DFT-HSE06 gives half-Heusler LuNiBi [F-43m] a calculated energy band gap of 0.23 eV.

MACE-MPA-0 (machine-learned potential) gives CdAuSn [P6_3/mmc, hexagonal] an average volume per atom of 22.5 A^3/atom.

DFT (LDA) predicts that InI [P6_3/mmc, hexagonal] has an average volume per atom of 37.2 A^3/atom. In the lab, InI (Cmcm) shows a volume of 37.20 Å³/atom (diffraction).

DFT-PBEsol gives InCu2Sn [P-6m2, hexagonal] (on the lattice of AgCu2Sn) an in-plane ρλ product of 8.092 10⁻¹⁶ Ω m² and a c-axis resistivity scaling figure of merit (ρ_0λ) of 9.393 10⁻¹⁶ Ω m².

EAM (force field) predicts that TaW2 [I4/mmm, tetragonal] has an average volume per atom of 16.4 A^3/atom.

GW (G0W0 from PBEsol) gives zinc-blende ZnO (at 10 GPa) a calculated lowest direct bandgap of 1.997 eV. When ZnO (zinc blende, F-43m) at ambient pressure is measured, the band gap is 3.27 eV.

DFT-PBEsol predicts that AgGaTe2 [I-42d, tetragonal] (remark: doubtful: the gap is so narrow that the bands may be inverted) has a CBM effective mass of 0.03 m₀.

DFT-PBEsol predicts that Cd2TeSe [Cm, monoclinic] has a bulk modulus K of 46 GPa.